r²SCAN predicts that CaMg₂S₃ [P3̄m1, no. 164] has a calculated E_g (direct) of 3.955 eV.
PBEsol gives Cs₂CaCdSb₂ [P4̄m2, no. 115] a Debye temperature Θ_D from the average sound velocity of 147.5 K.
r2SCAN+D3(BJ)-ATM gives VNb [Cmmm, no. 65] a density of states within about 0.2 eV of the Fermi energy of 1.458 states/eV per atom, an average Fermi velocity of 4.273 10⁵ m/s, a polarization-averaged intraband plasma energy of 7.569 eV and a direction-averaged resistivity scaling figure of merit (ρ_0λ) of 4.421 10⁻¹⁶ Ω m².
r²SCAN predicts that Sb2Te5 [Fdd2] (on the lattice of As2Te5) (remark: doubtful: it relaxed to a cell whose proportions differ from the given one's by over 8%) has a calculated bandgap of 1.21 eV.
HSE06 gives LuCuAl [P6₃mc, no. 186] (keeping the LuCuSn lattice) a calculated bandgap of 0.00 eV.
PET-MAD-S 1.6+D3(BJ) (machine-learned potential) gives KBeSb [P-6m2] an elastic constant C44 of 16.35 GPa, a Poisson's ratio (Hill) of 0.197, a polycrystalline P-wave velocity of 4.443 km s⁻¹, a polycrystalline transverse sound velocity of 2.730 km s⁻¹ and a Debye temperature Θ_D from the average sound velocity of 298.6 K.
Experimentally, Ta3AlC2 (P63/mmc) at ambient pressure has a volume of 13.18 Å³/atom (293 K, diffraction). PBEsol predicts that Ta₃AlC₂ [P6₃/mmc, no. 194] (under 8 GPa) has an atomic volume of 12.6 A^3/atom.
r²SCAN predicts that PdAuCuZn [Pmmm, no. 47] has an atomic volume of 14.2 A^3/atom.
PBEsol predicts that Ca4Cu4SbAs3 [I4mm] has an atomic volume of 19.7 A^3/atom.
MACE-MPA-0 (machine-learned potential) predicts that Cd₂Si₂PAs₃ [C2, no. 5] has a ΔE_f of -0.15 eV per atom.
mBEEF gives CsLiPdO₂ [C2/m, no. 12] an atomic volume of 18.8 A^3/atom.
LAK predicts that Cu₂HfAs₂ [P3̄m1, no. 164] (remark: doubtful: it includes the strain energy of another functional's geometry) has a ΔE_f of -0.43 eV per atom.
HISS gives La₃YAg₄Te₈ [P1, no. 1] an atomic volume of 32.5 A^3/atom.
PBEsol gives Cs₃Au₂I [Immm, no. 71] (uniaxial [001] strain of -1%) an atomic volume of 48.8 A^3/atom.
rVV10 predicts that MgAsSe3 [R-3] has a calculated bandgap of 1.09 eV.
PET-MAD-S 1.6+D3(BJ) (machine-learned potential) gives CaZn₄SeTe₄ [Imm2, no. 44] a lowest zone-center optical phonon frequency (negative if imaginary) of 18.45 cm⁻¹.
r²SCAN gives Ga4Sb3As [Cm] an atomic volume of 27.3 A^3/atom.
PET-OMat-S (machine-learned potential) predicts that Ti₂VCN₂ [Cm, no. 8] has an incompressibility of 258 GPa.
PBEsol predicts that Al₄Ga₂SbAs₅ [R3, no. 146] has an incompressibility of 67 GPa.
In experiments on PdSi (Pnma), the formation enthalpy is -57.8 kJ/mol. LDA gives PdSi [P4/nmm, no. 129] a ΔE_f of -0.59 eV per atom.
PBEsol predicts that Ba₂Zn₂SnAs [P6̄m2, no. 187] has an elastic constant C33 of 55.97 GPa, an elastic constant C44 of 27.97 GPa, a polarization-averaged intraband plasma energy of 3.236 eV, a Drude ħω_p (ab-plane component) of 3.891 eV, a free-carrier plasma energy in the c direction of 1.069 eV and a direction-averaged resistivity scaling figure of merit (ρ_0λ) of 18.66 10⁻¹⁶ Ω m².
r²SCAN gives InTaF₆ [R3̄, no. 148] an atomic volume of 25.7 A^3/atom.
r²SCAN gives SrCaPd₂O₆ [Amm2, no. 38] an atomic volume of 11.7 A^3/atom.
rMS-RPBEl predicts that YFe₂Ge₂ [I4/mmm, no. 139] (remark: doubtful: it relaxed to a cell whose proportions differ from the given one's by over 8%) has a density of states within about 0.4 eV of the Fermi energy of 0.476 states/eV per atom, a spin polarization near E_F of -5.12 % and a highest spin magnetic moment among all atomic sites of 2.574 Bohr magnetons.